DFT results

Formula, Symmetry, System, experimental value, Functional, Remark, Average volume per atom [Å3/atom]
D022 NbPd3, I4/mmm, -, volume = 15.01 Å³/atom (diffraction), PET-MAD-S 1.6 (machine-learned potential), -, 15
marcasite-type FeSe₂, -, -, "volume = 16.52 Å³/atom (198 K, diffraction)", DFT (PBEsol), doubtful, 16
ordered Ga₁.₅Al₀.₅O₃, "Cm, no. 8", uniaxial strain ∥ [001]: -0.75%, -, MACE-MPA-0 (machine-learned potential), -, 11
orthorhombic FeS₂, -, (001)-plane biaxial strain: +3%, unstrained FeS2 (Pnnm): volume = 13.61 Å³/atom (diffraction), DFT (r2SCAN), -, 14
marcasite-type RuP₂, "Pnnm, no. 58", -, volume = 14.42 Å³/atom (diffraction), DFT (PBE), -, 15
NaLiTaNbO₆, "R3, no. 146", -, -, DFT (PBE), -, 12
BaLa3P3S, P-6m2, -, -, PET-OMat-S (machine-learned potential), -, 34
ordered In₀.₅Al₀.₅N, "Pna2₁, no. 33", uniaxial strain ∥ [010]: -1%, -, MACE-MPA-0 (machine-learned potential), -, 13
CaF2-type CoSi₂, -, -, volume = 12.87 Å³/atom (diffraction), optB88-vdW, -, 13
LaF3, Pnma, +0.5% uniaxial strain along [100], unstrained LaF3 (P-3c1): volume = 13.80 Å³/atom (diffraction), DFT (PBE), -, 15
GaAlPSb, "P3m1, no. 156", -, -, DFT (PBEsol), -, 25
ordered AlSe₀.₂₅S₀.₇₅, "Pm, no. 6", -, -, DFT (PBEsol), -, 23
HfWN₂, "P6̄, no. 174", -, -, DFT (PBE), -, 12
ordered Sn₀.₀₆₂₅Ge₀.₁₈₇₅Si₀.₇₅, "R3m, no. 160", -, -, DFT (LDA), -, 21
Sr₃Cd, "Fm3̄m, no. 225", -, -, PBE+D3, -, 40
rock-salt PbSe, -, (111)-plane biaxial strain: -2%, unstrained PbSe (Fm-3m): volume = 28.71 Å³/atom (diffraction), PET-OMAD-S (machine-learned potential), -, 28
Ca₂YInTe₅, "P2₁, no. 4", -, -, PET-OMAD-S (machine-learned potential), -, 31
CuAl, "P4/mmm, no. 123", -, CuAl (C2/m): volume = 14.03 Å³/atom (diffraction), PBEsol+D3(BJ), -, 12
KAg₂BN₂, "I4/mmm, no. 139", -, -, DFT (r2SCAN), -, 15
Mo₃CrN₄, "C2/m, no. 12", pressure: 5 GPa, -, SevenNet-0 (machine-learned potential), -, 10
ordered Mg₀.₂₅Zn₀.₇₅S, "Pm, no. 6", uniaxial strain ∥ [010]: +1.2%, -, DFT (PBEsol), -, 20
SnSi3Ge4, Amm2, -, -, DFT (PBEsol), -, 23
YAl₂P, "P6₂22, no. 180", -, -, DFT (PBE), -, 21
InGa2As3, P3m1, -, -, vdW-DF-C09, -, 25